DFT results

| Compound | Symmetry | Theory | Debye temperature [K] | measured |
|---|---|---|---|---|
| Ni2ZrSn | Fm-3m | HSE06 | 354 | Debye temperature = 318 K (Heusler) |
| InAs (indium arsenide) | - | r2SCANh | 255 | Debye temperature = 248 K (cubic, 300 K) |
| pyrochlore neodymium zirconate | - | B3LYP | 530 | Debye temperature = 514 K (pyrochlore, powder, calorimetric, heat capacity) |
| LiF (lithium fluoride) | - | HSE06+D3 | 788 | Debye temperature = 732 K (measured at about half the Debye temperature) |
| B32 LiIn | - | B3LYP | 174 | - |
| diamond cubic Si | Fd-3m | HSE06 | 659 | Debye temperature = 640 K |
| tetragonal rutile tin dioxide | - | HSE06 | 554 | Debye temperature = 555 K (single crystal, from elastic constants, from ultrasonic elastic constants) |
| alpha-aluminum oxide | R-3c | B3LYP | 1015 | Debye temperature = 1000 K (sapphire, approximate value) |